Crystal & Space group & System & Method & Result & experiment \\
\hline
CuInS4Zn2 & I-4, No. 82 & - & HSE06 & calculated direct gap E_g^dir 2.02 eV & - \\
scheelite-type CaMoO4 & I41/a & - & r2SCAN & mass density 4.27 g/cm3; energy above the convex hull of competing phases -186 meV/atom; atomization energy per atom 5.93 eV atom⁻¹ & density = 4.28 g/cm³ (scheelite) \\
Sc2AuGe & P21/m & - & r2SCAN & cell volume per atom 19.9 Å³ per atom & - \\
BaLi2O7Ta2 & I4/mmm, No. 139 & (100) surface & r²SCAN+rVV10 & surface formation energy 1.12 J/m^2 & - \\
Te2Zr3 & I4/mmm, No. 139 & (001) surface & rev-vdW-DF2 & work function φ 4.33 eV & - \\
AgOF & Immm & - & HSE06 & calculated energy gap 1.65 eV & - \\
Cd2Se3Zn & Imm2, No. 44 & - & HSE06 & calculated direct gap E_g^dir 1.67 eV & Cd2Se3Zn (alloy, P63mc): band gap = 1.99 eV (295 K, photoluminescence) \\
Co8Ir & I4/mmm & (301) surface & r2SCAN & surface formation energy 2.30 J/m^2 & - \\
CuZn2AlSe4 & I-4 & - & r²SCAN+rVV10 & cell volume per atom 21.9 Å³ per atom & - \\
NaCuS2 & P21/c & - & r²SCAN+rVV10 & mass density 3.18 g/cm3; energy above the convex hull of competing phases 100 meV/atom; atomization energy per atom 3.42 eV atom⁻¹ & - \\
Cu6Si2Zr & P4/mmm, No. 123 & - & r2SCAN & net magnetic moment μ 0.00 Bohr magnetons per atom & - \\
Ti4VSi3 & P-31m & (11-22) surface & r2SCAN & work function φ 4.08 eV & - \\